Compound  Symmetry  System  measured  Method  Remark  Result
BaPbS₂O₆  P2₁/m, no. 11  -  -  SevenNet-l3i5 (machine-learned potential)  -  VRH shear modulus G 16.24 GPa; modulus of elasticity (Hill average) 41.97 GPa; ω_max(Γ) of the simulation cell 952.0 1/cm; ΔH_mix relative to PbSO₃ (Pnma) and BaSO₃ (Pnma) -5.818 meV atom⁻¹; VRH Poisson's ratio 0.292; speed of sound (longitudinal, polycrystalline) 3.307 km/s
alpha-potassium hydrogen difluoride  -  Na_K defect, 1 in 8  -  r²SCAN  -  calculated maximum bandgap in the neighbourhood of the Fermi energy 7.985 eV; calculated ε(lowest unoccupied) − ε(highest occupied) 7.985 eV
MgZnF₄  Cmmm, no. 65  Ga_Zn defect, under -2% of biaxial strain in the (001) plane ({001} on the underlying tetragonal axes), 1 in 4  -  SevenNet-0 (machine-learned potential)  -  substitution energy E_sub 0.6 eV
GaTeCl  Pnnm, no. 58  2D sheet, 1 layer  -  r²SCAN+D3(BJ)  -  cleaving energy 0.2 J/m²
SrAl₄  -  (100)-oriented film, about 9 Å thick  -  RPBE  doubtful  electronic density of states near the Fermi level (within about 0.2 eV) 0.407 states/eV per atom
rutile germania  -  -  volume 9.26 Å³/atom (diffraction)  GGA-PBE  -  average volume per atom 10 Å^3/atom
Sc₂O₂S (scandium oxysulfide)  P6₃/mmc, no. 194  neutral V_Sc defect, 30-atom cell  -  HSE  doubtful: the moment doesn't fit the electron count, so bands are partly filled on this k-mesh  calculated maximum bandgap in the neighbourhood of the Fermi energy 3.116 eV; calculated ε(lowest unoccupied) − ε(highest occupied) 0.000 eV; total magnetic moment per cell 0.771 μ_B; maximum local spin moment 0.138 μ_B
InGaPSb  R3m, no. 160  -  -  GGA-PBEsol  -  electronic density of states near the Fermi level (within about 0.2 eV) 0.144 states/eV per atom
InGaSSe  R3m, no. 160  2D sheet, 3 layers  -  HSE06@PBE  -  calculated lowest direct band-gap energy E_dir 1.563 eV
CdI2-type hafnium diselenide  -  -  a = 3.745, c = 6.16 Å (hexagonal)  PBE+D3(BJ)  -  a-axis lattice constant 3.714 Å; unit-cell edge length c 6.082 Å
cubic perovskite BTO  -  -  volume 13.61 Å³/atom (diffraction)  PET-OMAD-S (machine-learned potential)  -  average volume per atom 13 Å^3/atom
ZrSeTe  P3m1, no. 156  2D sheet, 1 layer  -  DFT-LDA  doubtful: it includes the strain energy of another functional's geometry  formation energy -1.1 eV atom⁻¹
HgCdSTe(11-20) surface  R3m, no. 160  8.7 Å film  -  revPBE  -  ionization potential (IP) 5.2 eV
Ti₃WAl₈  Amm2, no. 38  vanadium at the Ti position (site 2 of 3), 1 in 9  -  GGA-PBE  -  electronic density of states near the Fermi level (within about 0.4 eV) 0.532 states/eV per atom
SnSiGe₂  Cm, no. 8  -  -  DFT-LDA  -  ΔH_mix relative to SiGe (P63mc) and SnGe (P63mc) 12.20 meV atom⁻¹
TaWMo₂P₄  Amm2, no. 38  -  -  r²SCAN  -  electronic density of states near the Fermi level (within about 0.4 eV) 0.429 states/eV per atom